First-principles data

With PET-OMAD-S (machine-learned potential), we obtain for Zn3HgSe2Te2 (space group P3m1) ((0001) in-plane biaxial strain of -1.5%) an average volume per atom of 26.1 Å3/atom. Calculations on L10 NiFe (space group P4/mmm) (started as Cmmm) with EAM (force field) yield an average volume per atom of 11.3 Å3/atom. Experimentally, it has a volume of 11.49 Å³/atom (diffraction). With PBEsol+D3, we obtain for Ag2KPS4 (space group I-42m) (pressure: 6 GPa) an average volume per atom of 19.0 Å3/atom. As measured, Ag2KPS4 (I-42m) at ambient pressure has a volume of 22.56 Å³/atom (diffraction). With DFT-PBE, we obtain for Ge2S3Te (space group Ima2) an average volume per atom of 21.8 Å3/atom. With PW91, we obtain for the tantalum indium carbide Ta2InC (space group P63/mmc) an average volume per atom of 15.9 Å3/atom. With WC, we obtain for vacancy-ordered double perovskite PdCs2Br6 an average volume per atom of 33.1 Å3/atom. With GFN1-xTB (tight binding), we obtain for PbSi5N8 (space group Pm) an average volume per atom of 12.3 Å3/atom. With RPBE, we obtain for the hafnium zirconium sulfide HfZrS4 (space group P-4m2) an average volume per atom of 21.2 Å3/atom. With SevenNet-0 (machine-learned potential), we obtain for In4N3F3 (space group C2) an average volume per atom of 14.5 Å3/atom. Calculations on W4Ag intermetallic (space group Fmmm) ((001) in-plane biaxial strain of +1.2%) with DFT-PBE yield an average volume per atom of 16.7 Å3/atom. With DFT-PBEsol, we obtain for Pt4GeSi (space group P-6m2) an average volume per atom of 14.9 Å3/atom. Calculations on LuYOsAg intermetallic (space group F-43m) with PET-MAD-S 1.6 (machine-learned potential) yield an average volume per atom of 20.7 Å3/atom. Calculations on AlGaAsSb (space group P3m1) ((0001) in-plane biaxial strain of +1%) with optB88-vdW yield an average volume per atom of 27.4 Å3/atom. With MACE-MPA-0 (machine-learned potential), we obtain for Re3Ir intermetallic (space group I4/mmm) ((001) in-plane biaxial strain of -2%) an average volume per atom of 14.5 Å3/atom. With PW91, we obtain for CaF2 (space group Pnma) an average volume per atom of 12.8 Å3/atom. When CaF2 (Fm-3m) is measured, the volume is 13.58 Å³/atom (diffraction). With PET-OMat-S (machine-learned potential), we obtain for NbMoCo6 intermetallic (space group P-6m2) (uniaxial [11-20] strain of -3.6%) an average volume per atom of 11.6 Å3/atom. With SevenNet-0 (machine-learned potential), we obtain for SnGe2SiO8 (space group C2) ((100) in-plane biaxial strain of +1.5%) an average volume per atom of 16.8 Å3/atom. Calculations on beta′-MoO3 ((001) in-plane biaxial strain of -0.5%) with DFT-PBEsol yield an average volume per atom of 13.5 Å3/atom. In the lab, unstrained MoO3 (P21/c) shows a volume of 13.18 Å³/atom (diffraction). With DFT-PBEsol, we obtain for CaPtGa intermetallic (space group Pnma) an average volume per atom of 19.4 Å3/atom. In experiments on it, the volume is 20.14 Å³/atom (diffraction). Calculations on the strontium silver arsenide SrAgAs (space group P63/mmc) with DFT (LDA) yield an average volume per atom of 23.2 Å3/atom. Experimentally, SrAgAs (P63/mmc) has a volume of 24.55 Å³/atom (diffraction). With BLYP, we obtain for Zr3N (space group R-3c) (-2.25% biaxial strain in the (0001) plane) an average volume per atom of 18.5 Å3/atom. Calculations on the zinc oxide ZnO (space group F-43m) ((111) in-plane biaxial strain of -1%) with Tersoff (force field) yield an average volume per atom of 11.7 Å3/atom. As measured, unstrained ZnO (P63mc) has a volume of 11.80 Å³/atom (diffraction). Calculations on Ag2CuIn intermetallic (space group P3m1) (pressure: 2.5 GPa) with DFT-PBEsol yield an average volume per atom of 16.5 Å3/atom. Calculations on the tin germanide SnGe7 (space group Cm) with GFN1-xTB (tight binding) yield an average volume per atom of 25.2 Å3/atom.